When ZnS0.2Se0.8 (P63mc) is measured, the band gap is 2.84 eV (nanostructure, UV-vis absorption edge). We ran G0W0 with spin-orbit coupling on Zn5Se4S (I-4) and found that its theoretical E_gap is 2.7 eV. We ran DFT-HSE06 on La2Bi2Ti3O12 (I4/mmm, No. 139) and found that its theoretical smallest valence-to-conduction band separation at the same k-point is 3.85 eV and its theoretical E_g (with SOC) is 3.59 eV. When Hf23TiN12 (Pmm2, No. 25) is calculated with DFT-r2SCAN, the V/N is 15 Å^3/atom. We ran QSGW with the vertex on Sr4HfO6 (R-3c, No. 167) and found that its fundamental gap from vertex-corrected quasiparticle self-consistent GW is 7.11 eV and its minimum direct band gap from QSGW with vertex corrections is 7.12 eV. When Nb2BeSi (Amm2, No. 38) is calculated with DFT-r2SCAN, the mean energy for a set of vacant lattice sites is 3.15 eV. When the Zr2AlN MAX phase (10-10) surface is calculated with RPBE, the E_ad of H using RPBE is -0.76 eV, the DFT-RPBE OH adsorption energy is -1.762 eV and the ΔE_H* − ΔE_OH* from RPBE is 1.00 eV. When Ag2MgSiSe4 (Pc, No. 7) is calculated with DFT-r2SCAN, the theoretical E_gap is 1.8 eV. We ran DFT-r2SCAN on the Gd2HgS4 (310) surface (Fd-3m, No. 227) and found that its surface formation energy is 0.6 J m⁻². We ran DFT-r2SCAN on TmNiIn4 (Cmcm, No. 63) (remark: 4f moments left out) and found that its net magnetic moment μ is 0.0 Bohr magnetons per atom. We ran DFT-r2SCAN on Cu2MgSiSeS3 (Cm, No. 8) and found that its crystal density is 3.80 g cm⁻³, its formation energy ΔE_cp relative to the most competing phases is 15 meV per atom and its E_coh is 3.99 eV per atom. We ran r2SCAN+rVV10 on KMgP (P4/nmm, No. 129) and found that its formation energy from the elements is -0.8 eV per atom. We ran DFT-r2SCAN on La2Ni2Si2C (C2/m, No. 12) and found that its modulus of elasticity in shear is 39 GPa and its Young's modulus is 102 GPa. We ran r2SCAN+rVV10 on the stannite AZTS (001) surface and found that its surface formation energy is 0.5 J m⁻². We ran DFT-r2SCAN on Sr4Ga6O12Te (I-43m, No. 217) and found that its net magnetic moment μ is 0.0 Bohr magnetons per atom. We ran DFT-r2SCAN on the PrIrGe (101) surface (Pnma, No. 62) (remark: on (101), C next to Pr, H to Ir) and found that its final-state energy for CH4 dissociation onto adjacent sites (r2SCAN) is 0.14 eV. We ran r2SCAN+U on CaCu3O4 (Pm-3n, No. 223) and found that its formation energy from the elements is -1.4 eV per atom.